Crystal	Symmetry	Case	Functional	Remark	Result	observed
wurtzite indium arsenide	P6$_{3}$mc, No. 186	-	DFT-r2SCAN	-	lattice constant a 4.310 Å; lattice constant c 7.083 Å; density 5.529 g/cm³; mean distance to the nearest neighbour 2.643 Å	a = 4.274 Å (wurtzite); InAs (F-43m): density 5.67 g/cm³
Cu$_{2}$Mg$_{5}$O$_{7}$	I4/mmm, No. 139	-	DFT-PBE	-	density 4.453 g/cm³; mean distance to the nearest neighbour 2.105 Å; lattice constant a 3.012 Å; lattice constant c 29.64 Å; mean distance from the Cu site to its 6 nearest neighbours 2.129 Å	-
manganese gallium nitride (Mn$_{3}$GaN)	Pm-3m, No. 221	-	DFT-PBE	-	net magnetic moment 0.59 μB per atom	-
Hf3SSe5	R3	-1% biaxial strain in the (0001) plane	r2SCAN+D3(BJ)	-	strain normal to the (0001) plane 0.436 %	-
NbW3Se8	Pmm2	+3.6% uniaxial strain along [100]	PBE+D3(BJ)	-	lattice constant a 3.436 Å; lattice constant b 12.60 Å; lattice constant c 5.700 Å; density 8.589 g/cm³; mean distance to the nearest neighbour 2.539 Å; shortest distance from Nb to its first shell of neighbours 2.577 Å	-
TiLi$_{5}$NAs$_{2}$	P4/mmm, No. 123	-	DFT-PBEsol	-	bulk modulus 67 GPa	-
CrMoN2	P4/mmm	-	SevenNet-l3i5 (machine-learned potential)	-	lowest optical phonon at the zone centre (negative if imaginary) -317.7 cm⁻¹	-
Ge9Si7	Pm	-2.4% biaxial strain in the (100) plane	DFT-PBEsol	-	volume 20.9 Å³ per atom	-
ordered Sn$_{0.25}$Si$_{0.75}$	R3m, No. 160	+1% uniaxial strain along [11-20]	GFN1-xTB (tight binding)	without LO-TO splitting	highest zone-center phonon frequency 457 cm⁻¹	-
CsK	Pm-3m	-3% biaxial strain in the (001) plane, other dimensions held	DFT-PBEsol	-	density of states within about 0.2 eV of the Fermi level 0.956 states/eV per atom; mean Fermi velocity 4.201 10⁵ m/s; energy relative to the unstrained cell 2.873 meV/atom; mean in-plane stress, positive in tension -0.179 GPa	-
CuMgSe$_{2}$	P4mm, No. 99	-	rev-vdW-DF2	-	density 4.409 g/cm³; mean distance to the nearest neighbour 2.518 Å; lattice constant a 4.914 Å; lattice constant c 11.50 Å; mean distance from the Se site to its 4 nearest neighbours 2.548 Å	-
SnTiBa$_{2}$O$_{6}$	P4/mmm, No. 123	at 4 GPa	PET-MAD-S 1.6+D3(BJ) (machine-learned potential)	-	volume 13.0 Å³ per atom	-
ordered In$_{0.2}$Al$_{0.8}$P$_{0.5}$Sb$_{0.5}$	Cm, No. 8	+4.5% uniaxial strain along [010], other dimensions held	mBJ	-	hole mass (harmonic mean over directions) 0.397 m_e	-
cadmium indium telluride (CdIn$_{2}$Te$_{4}$)	P1, No. 1	-	DFT-r2SCAN	-	volume 36.3 Å³ per atom	CdIn2Te4 (I-4): volume 34.10 Å³/atom (diffraction)
mercury sulfide (HgS)	P6$_{3}$mc, No. 186	+2.25% biaxial strain in the (0001) plane	PET-MAD-S 1.6 (machine-learned potential)	-	volume 26.8 Å³ per atom	unstrained HgS (F-43m): volume 25.05 Å³/atom (diffraction)
InLi$_{2}$LaO$_{4}$	C2/m, No. 12	at 10 GPa	HSE06@PBE	-	computed smallest direct gap 4.594 eV	-
ordered Ge$_{0.25}$Si$_{0.75}$O$_{2}$	Cmmm, No. 65	-	DFT-PBEsol	-	longest distance from Ge to its first shell of neighbours 1.898 Å	-
YHg	Pm-3m, No. 221	on the lattice of MgY	MACE-MPA-0 (machine-learned potential)	-	shear modulus (Hill average) 19.37 GPa; Young's modulus (Hill average) 50.90 GPa; elastic constant C11 66.54 GPa; elastic constant C12 35.04 GPa; elastic constant C44 22.24 GPa; Poisson's ratio (Hill average) 0.314	-
ordered Hg$_{0.5}$Zn$_{0.5}$O	P3m1, No. 156	-	DFT-PBEsol	-	density 8.676 g/cm³; mean distance to the nearest neighbour 2.012 Å; lattice constant a 3.335 Å; lattice constant c 5.922 Å; mean distance from the O site to its 4 nearest neighbours 2.121 Å	-
SnGe	R-3m	-4.5% biaxial strain in the (11-20) plane, other dimensions held	MS2	-	density of states within about 0.2 eV of the Fermi level 0.162 states/eV per atom; mean Fermi velocity 4.642 10⁵ m/s	-
rutile MoO2	P42/mnm	-	DFT-PBE	doubtful: it includes the strain energy of another functional's geometry	formation energy -1.80 eV per atom	formation enthalpy -130 kcal/mol (tetragonal, TiO2 type, 298 K)
lead(II) oxide (PbO)	Cmc2$_{1}$, No. 36	on the lattice of SnO	rev-vdW-DF2	-	mean electron effective mass 0.28 electron masses	-
B2NAs	R3m	-	PET-MAD-S 1.6 (machine-learned potential)	-	volume 9.8 Å³ per atom	-
ordered Ge$_{0.625}$Si$_{0.375}$	P3m1, No. 156	+1.6% uniaxial strain along [1-100]	DFT-PBEsol	-	lattice constant a 3.987 Å; lattice constant c 25.82 Å; density 4.224 g/cm³; mean distance to the nearest neighbour 2.411 Å; shortest distance from Ge to its first shell of neighbours 2.396 Å; longest distance from Ge to its first shell of neighbours 2.476 Å	-
ordered Zr$_{0.5}$Ti$_{2.5}$N$_{2}$O$_{3}$	Cm, No. 8	+1% biaxial strain in the (001) plane	DFT-PBE	-	mean electron effective mass 1.32 electron masses	-
Bi2Sb2SeTe5	-	sheet, +3% uniaxial strain along a shortest lattice vector	PBE+D3(BJ)	-	electron affinity 4.60 eV	-
alpha-ferrous sulfate	-	spins alternating (001) planes	DFT-PBE	-	density 3.485 g/cm³; mean distance to the nearest neighbour 1.581 Å	FeSO4 (α, CrVO4 type, Cmcm): density 3.65 g/cm³ (powder, X-ray density)
In2GaAlO6	R3	+1.2% uniaxial strain along [1-100]	DFT-PBE	-	lattice constant a 5.306 Å; lattice constant c 13.76 Å; density 6.324 g/cm³; mean distance to the nearest neighbour 1.976 Å; shortest distance from Al to its first shell of neighbours 1.901 Å; longest distance from Al to its first shell of neighbours 2.042 Å	-
Ni$_{2}$OS	P-6m2, No. 187	at 10 GPa	AM05	doubtful	mean Fermi velocity 2.524 10⁵ m/s	-
InFe$_{2}$	Cmmm, No. 65	-	revPBE	not the ground state	computed band gap 0.00 eV	-
zinc blende gallium phosphide	-	-	GW (G0W0@PBEsol)	-	computed band gap 2.00 eV	band gap 2.2 eV (p-type)
Sn$_{2}$CaPbO$_{6}$	P4/mmm, No. 123	at 16 GPa	PET-MAD-S 1.6 (machine-learned potential)	-	volume 12.2 Å³ per atom	-